Simulation summary

When PbBiO2Cl (Cmcm) is measured, the volume is 19.49 Å³/atom (diffraction).
Q: What does r2SCAN+rVV10 give for perite (PbBiO₂Cl)?
A: The V/N is 19.3 Å^3/atom.

Q: What does DFT-HSE06 give for ordered Na₀.₅Li₁.₅SO₄ (P1)?
A: The theoretical E_gap is 7.23 eV.

Task: estimate the r2SCAN+U result for CsFeF₅ (P4/m).
Answer: site magnetic moment (max.) 3.25 μB, saturation magnetic polarisation Js 0.00 T and energy by which FM order is favored over the best competing order -89 meV per magnetic atom

Task: estimate the r2SCAN+rVV10 result for La₂IrBr₂ (P-3m1).
Answer: mass density 6.76 g/cc, decomposition energy ΔEd (compound minus competing phases) 78 meV per atom, cohesive energy per atom 5.36 eV/atom and DOS at EF 0.62 per eV per atom

Q: What does DFT-PBEsol give for rhenium trioxide (ReO₃) (Pmmm)?
A: The magnetic moment is 0.00 Bohr magnetons per atom.

Q: What does DFT-r2SCAN give for chalcopyrite beryllium silicon nitride (I-42d)?
A: The magnetic moment is 0.00 Bohr magnetons per atom.

Q: What does DFT-PBE give for Sm₃Mg₃Ag₂In (P-62m)?
A: The mass density is 6.22 g/cc and the DOS at EF is 0.73 per eV per atom.

Q: What does DFT-r2SCAN give for Sr₂NiCoN₂ (P4₂/mnm)?
A: The heat of formation is -0.60 eV/atom.

In experiments on GaV4S8 (F-43m), the saturation moment per atom is 0.062 μB.
Task: estimate the DFT-PBE result for GaV₄S₈ (F-43m).
Answer: magnetic moment 0.38 Bohr magnetons per atom

Q: What does DFT-r2SCAN give for Ce2CrN3 (Immm)?
A: The V/N is 13.6 Å^3/atom.

Q: What does r2SCAN+rVV10 give for BaAu2 (Fm-3m)?
A: The magnetic moment is 0.00 Bohr magnetons per atom.

Task: estimate the r2SCAN+rVV10 result for Cu₂HfCl₄F₂ (Fmmm).
Answer: magnetic moment 0.00 Bohr magnetons per atom

Q: What does DFT-PBE give for NaFe₃O₅ (Cc)?
A: The heat of formation is -1.38 eV/atom.

Task: estimate the DFT-r2SCAN result for Pa₃Ge (Pm-3m).
Answer: magnetic moment 0.00 Bohr magnetons per atom

Task: estimate the DFT-r2SCAN result for Fe₃Zn (P4/mmm).
Answer: heat of formation 0.01 eV/atom

Q: What does r2SCAN+U give for La2CoIrO6 (P21/c)?
A: The mass density is 8.25 g/cc and the decomposition energy ΔEd (compound minus competing phases) is -10 meV per atom.

Q: What does DFT-r2SCAN give for YMnRh₂ (Fm-3m)?
A: The site magnetic moment (max.) is 4.13 μB, the saturation magnetic polarisation Js is 0.81 T, the abs(P(EF)) is 15 % and the energy by which FM order is favored over the best competing order is 39 meV per magnetic atom.

Q: What does DFT-HSE06 give for MoIBr₂ (Cmcm)?
A: The V/N is 39.5 Å^3/atom.

Task: estimate the r2SCAN+rVV10 result for BaSb (P63/mmc).
Answer: V/N 42.6 Å^3/atom

Q: What does r2SCAN+U+rVV10 give for TiV₂Cl₆ (P-31c)?
A: The theoretical minimum direct energy gap is 2.07 eV.

Task: estimate the DFT-r2SCAN result for KPb₂ (P6₃/mmc).
Answer: G-modulus 11 GPa and modulus of elasticity 28 GPa

Q: What does DFT-HSE06 give for Ac₂MgSiO₆ (Fm-3m)?
A: The theoretical minimum direct energy gap is 5.59 eV and the mass density is 8.66 g/cc.

Q: What does DFT-HSE06 give for Rb₃NbSe₂S₂ (Fmm2)?
A: The theoretical E_gap is 2.93 eV.

Q: What does DFT-r2SCAN give for VCoCuAl4 (P4/mmm)?
A: The mass density is 4.75 g/cc, the decomposition energy ΔEd (compound minus competing phases) is -2 meV per atom, the cohesive energy per atom is 4.32 eV/atom and the DOS at EF is 0.29 per eV per atom.